Compound  Space group  System  Functional  Result  experiment
AlAs2Ga2Sb(100) slab  Pmn21  6.2 Å thin film  GGA-PBEsol  surface energy 0.70 J/m^2  -
ordered Mg0.5Zn0.5O(11-20) slab  P3m1  4.9 Å thin film  HSE06 hybrid DFT  theoretical smallest direct gap 3.858 eV  Mg0.5Zn0.5O (alloy, P63mc): band gap 4.5 eV (film)